DFT results

According to HSE12, cubic Laves phase Co2Ti (+2% (110) biaxial strain) (remark: without LO-TO splitting) has a highest phonon wavenumber at q = 0 (without LO–TO splitting) of 383 cm^-1.

At the DFT-r2SCAN level, C15 Co2Zr (Fd-3m) (uniaxial [001] strain of +0.8%) shows a phonon contribution to the basal-plane electrical resistivity at 300 K of 46.44 μΩ·cm, a phonon-limited electrical resistivity ρc at 300 K of 45.76 μΩ·cm, a λe-ph of 0.569 and a conduction-electron mean free path at 300 K of 2.030 nm.

According to PET-OMAD-S+D3(BJ) (machine-learned potential), triclinic InNa3I2Cl4 (P-1) (+1% (001) biaxial strain) (remark: without LO-TO splitting) has a highest phonon wavenumber at q = 0 (without LO–TO splitting) of 245 cm^-1.

At the DFT-r2SCAN level, trigonal Ga2NAs (P3m1) (+1.5% (11-20) biaxial strain) shows a strain perpendicular to the (11-20) plane of -1.260 %.

At the DFT-HSE06 level, Sc4Ga2N (I4/mmm) shows an average volume per atom of 19 Å³/atom.

According to DFT-r2SCAN, anatase (TiO2) (+4.5% [100]/[001] shear strain) (remark: without LO-TO splitting) has a highest phonon wavenumber at q = 0 (without LO–TO splitting) of 635 cm^-1. In experiments on unstrained TiO2 (anatase, I41/amd), the highest zone-centre phonon is 639 cm⁻¹ (powder, Raman).

According to DFT-r2SCAN, tetragonal Sn2CdPbSb4 (I-4) (remark: without LO-TO splitting) has a highest phonon wavenumber at q = 0 (without LO–TO splitting) of 168 cm^-1.

According to DFT-PBEsol, orthorhombic Hf4SrBa3O12 (Amm2) has an average volume per atom of 14 Å³/atom.

According to r2SCAN+rVV10, tetragonal GaInTe2 (P4/mmm) (pressurized to 6 GPa) has a calculated band-gap energy of 0.0 eV.

According to DFT (LDA), trigonal Zr2C (P-3m1) (lattice parameters set to Ta2C values) has a calculated band-gap energy of 0.0 eV.

According to DFT-r2SCAN, rhombohedral Al5Ga2P4Sb3 (R3m) has a softest optical mode frequency at q = 0 (negative if unstable) of 36.32 cm^-1.

According to DD-PBE0, tetragonal Al5P2AsN2 (I-4m2) (pressurized to 1.5 GPa) has a calculated band-gap energy of 1.9 eV.